Task: estimate the HSE06+D3(BJ) result for ordered MoS1.5Se0.5 (space group R3m).
Answer: computed widest gap near the Fermi level 0.707 eV and computed gap between filled and empty levels 0.707 eV
When MoS1.5Se0.5 (alloy, P63/mmc) is measured, the optical gap is 1.79 eV (1 layer, photoluminescence).

Task: estimate the HSE06 result for Ga on the Zn site in ordered Mg0.375Cd0.375Zn0.25O (space group C2/m) (1 out of 4).
Answer: computed widest gap near the Fermi level 2.299 eV and computed gap between filled and empty levels 0.000 eV

Task: estimate the r²SCAN result for a neutral Zn vacancy in CaZnPH (space group P63mc) (32-atom cell).
Answer: computed widest gap near the Fermi level 1.296 eV and computed gap between filled and empty levels 0.000 eV

Q: What does HSE06 give for Sn on the Si site in K2SiAs2 (space group Ibam) (1 out of 10)?
A: The computed widest gap near the Fermi level is 1.730 eV and the computed gap between filled and empty levels is 1.730 eV.

Task: estimate the r2SCAN+D3(BJ) result for P on the S site in Mg6SSe5 (space group C2/m) (1 out of 4).
Answer: computed widest gap near the Fermi level 2.308 eV and computed gap between filled and empty levels 0.000 eV

Q: What does HSE06 give for SrNi2As2O8 (space group R-3)?
A: The computed widest gap near the Fermi level is 4.545 eV, the computed gap between filled and empty levels is 4.545 eV and the largest spin moment on one atom is 1.747 μB.

Q: What does r2SCAN+D4 give for a neutral Ca vacancy in SrCaSSe (space group R3m) (28-atom cell) (remark: doubtful: the moment doesn't fit the electron count, so bands are partly filled on this k-mesh)?
A: The computed widest gap near the Fermi level is 2.679 eV and the computed gap between filled and empty levels is 0.000 eV.

Q: What does HSE06 give for Rb on the K site in KPbF2Br (space group C2/c) (1 out of 6)?
A: The computed widest gap near the Fermi level is 5.104 eV and the computed gap between filled and empty levels is 5.104 eV.

Task: estimate the HSE06 result for Ge substituting for Nb in LaNbO4 (space group I41/a) (1 in 8).
Answer: computed widest gap near the Fermi level 5.129 eV, computed gap between filled and empty levels 0.296 eV, net spin moment of the cell 1 μB and largest spin moment on one atom 0.204 μB
When LaNbO4 (C2/c) is measured, the optical gap is 4.35 eV (from a fit that allows for excitons, at an unstated temperature, by diffuse reflectance, on a powder).

Q: What does HISS+SOC give for Sn on the Ge site (3-fold site) in GeC (space group P-6m2) (1 out of 16)?
A: The computed widest gap near the Fermi level is 1.520 eV and the computed gap between filled and empty levels is 1.520 eV.

Q: What does revM11 give for BaZrO3 (space group I4/mcm)?
A: The computed widest gap near the Fermi level is 10.49 eV and the computed gap between filled and empty levels is 10.49 eV.
As measured, BaZrO3 (cubic perovskite, Pm-3m) has a band gap of 5.3 eV.

Task: estimate the r²SCAN result for Pb3SnSe2Te2 (space group R3m).
Answer: computed widest gap near the Fermi level 0.628 eV and computed gap between filled and empty levels 0.628 eV

Q: What does r2SCAN+D3(BJ) give for ordered GaAs0.625Sb0.375 (space group Pmm2)?
A: The computed widest gap near the Fermi level is 0.370 eV and the computed gap between filled and empty levels is 0.370 eV.

Q: What does r²SCAN give for a neutral missing K atom in ordered K0.5Na0.5MgBi (space group P4mm) (calculated in a cell of 24 atoms)?
A: The computed widest gap near the Fermi level is 0.759 eV and the computed gap between filled and empty levels is 0.000 eV.

Q: What does SOGGA11 give for Pb on the Ag site in RbAgZnSe2 (space group C2/m) (1 out of 6) (remark: doubtful: the moment doesn't fit the electron count, so bands are partly filled on this k-mesh)?
A: The computed widest gap near the Fermi level is 1.121 eV and the computed gap between filled and empty levels is 0.000 eV.

Q: What does HSE06 give for ordered In0.4Ga0.6P (space group I-4m2)?
A: The computed widest gap near the Fermi level is 1.951 eV and the computed gap between filled and empty levels is 1.951 eV.
Experiment gives In0.4Ga0.6P (alloy, F-43m) an optical gap of 1.85 eV (approximate, 3.5-4 nm film made by ion implantation on GaP(111), optical absorption).

Q: What does HSE06+D3(BJ) give for S (space group P212121)?
A: The computed widest gap near the Fermi level is 2.635 eV and the computed gap between filled and empty levels is 2.635 eV.
As measured, S (native sulfur, Fddd) has a band gap of 2.6 eV (approximate).

Q: What does HISS give for Zr substituting for In in InNbO4 (space group P2/c) (1 in 4)?
A: The computed widest gap near the Fermi level is 4.578 eV, the computed gap between filled and empty levels is 0.676 eV and the largest spin moment on one atom is 0.493 μB.

Q: What does HSE06 give for Mg on the Ge site in orthorhombic CuGeO3 (1 out of 6) (remark: not the ground state; doubtful)?
A: The computed widest gap near the Fermi level is 1.084 eV.
When undoped CuGeO3 (Pmma) is measured, the optical gap is 3.5 eV (roughly, at an unstated temperature, from the absorption edge).

Q: What does GW (G0W0 from PBEsol) give for CdSn3Zn2O6 (space group Pm)?
A: The computed widest gap near the Fermi level is 0.982 eV and the computed gap between filled and empty levels is 0.982 eV.

Q: What does HSE06 give for InGa3Al3N7 (space group R3m)?
A: The computed widest gap near the Fermi level is 2.268 eV and the computed gap between filled and empty levels is 2.268 eV.

Task: estimate the HSE06 result for InMnGaF6 (space group P312).
Answer: computed widest gap near the Fermi level 4.322 eV, computed gap between filled and empty levels 4.322 eV and largest spin moment on one atom 4.647 μB

Task: estimate the PBEsol result for a neutral P vacancy (next to 2 Al and 2 In) in In2GaAl3P6 (space group C2) (36-atom cell) (remark: doubtful: the moment doesn't fit the electron count, so bands are partly filled on this k-mesh).
Answer: computed widest gap near the Fermi level 0.572 eV and computed gap between filled and empty levels 0.000 eV

Q: What does r2SCANh give for In on the Ge site (site 2 of 2) in Ge2Bi2Te5 (space group R3m) (1 out of 8)?
A: The computed widest gap near the Fermi level is 0.382 eV, the computed gap between filled and empty levels is 0.031 eV, the net spin moment of the cell is 1 μB and the largest spin moment on one atom is 0.108 μB.

Q: What does DSH give for Ta substituting for Nb in NbPO5 (space group P4/nmm) (1 in 4)?
A: The computed widest gap near the Fermi level is 6.156 eV and the computed gap between filled and empty levels is 6.156 eV.

Task: estimate the LDA result for neutral B on the As site in GaBPAs (space group R3m) (biaxial ε∥ = -1.2%, (0001) plane in the ordered lattice's basis, cell size 28 atoms).
Answer: computed widest gap near the Fermi level 0.323 eV and computed gap between filled and empty levels 0.000 eV

Task: estimate the DD-r2SCANH result for a neutral As self-interstitial in Nowotny–Juza LiZnAs (calculated in a cell of 48 atoms) (remark: doubtful).
Answer: computed widest gap near the Fermi level 0.567 eV
Experimentally, undoped LiZnAs (F-43m) has a band gap of 1.51 eV.

Q: What does HSE06 give for P on the O site (site 1 of 2) in La3YO6 (space group R-3) (1 out of 24)?
A: The computed widest gap near the Fermi level is 2.115 eV, the computed gap between filled and empty levels is 1.547 eV, the net spin moment of the cell is 1 μB and the largest spin moment on one atom is 0.532 μB.

Q: What does WC give for ScHf2NbO8 (space group I-4)?
A: The computed widest gap near the Fermi level is 3.217 eV and the computed gap between filled and empty levels is 3.217 eV.

Q: What does r²SCAN give for a neutral Sb vacancy in LiAcSbH (space group P3m1) (32-atom cell)?
A: The computed widest gap near the Fermi level is 0.644 eV and the computed gap between filled and empty levels is 0.000 eV.

Task: estimate the HSE06 result for Ca on the Sc site in ScAg2CoF7 (space group Imma) (1 out of 4) (remark: not the ground state).
Answer: computed widest gap near the Fermi level 2.881 eV, net spin moment of the cell 13 μB and largest spin moment on one atom 2.946 μB

Q: What does HSE12 give for I on the S site (site 2 of 3) in ZrS3 (space group P21/m) (1 out of 24) (remark: doubtful: a missing or small moment may come from starting with too little spin, or none)?
A: The computed widest gap near the Fermi level is 0.446 eV, the computed gap between filled and empty levels is 0.000 eV, the net spin moment of the cell is 0.000 μB and the largest spin moment on one atom is 0.000 μB.
In the lab, undoped ZrS3 (monoclinic, P21/m) shows an optical gap of 2.17 eV (single crystal, optical transmission).